How well do first-principles methods describe YB4 (P4/mbm)?

Band gap: calculated: HSE 0.00 eV; r²SCAN 0.00 eV; TM 0.00 eV; PBE+D2 0.00 eV; optB88-vdW 0.00 eV; GGA-PBEsol 0.00 eV; LAK 0.00 eV; r²SCAN+rVV10 0.00 eV; GGA-PBE 0.00 eV; HSE12s 0.00 eV; revTPSS 0.00 eV; DFT-LDA 0.00 eV | experiment: 0 eV (tetragonal, a metal, no gap)
Density: calculated: revTPSS 4.39 g/cm³; GGA-PBE 4.33 g/cm³; r²SCAN 4.33 g/cm³; r²SCAN+rVV10 4.35 g/cm³; DFT-LDA 4.501 g/cm³ | experiment: 4.36 g/cm³ (tetragonal, theoretical (X-ray) density); 4.32 g/cm³ (tetragonal, calculated from the unit cell); 4.26 g/cm³ (UB4 type, single crystal, grown in Al flux); 4.356 g/cm³ (X-ray density)
Resistivity at 300 K: calculated: r²SCAN 18.03 μΩ cm | experiment: 28.5 μΩ cm; 28.4 μΩ cm (single crystal, 295 K); 29 μΩ cm (298 K)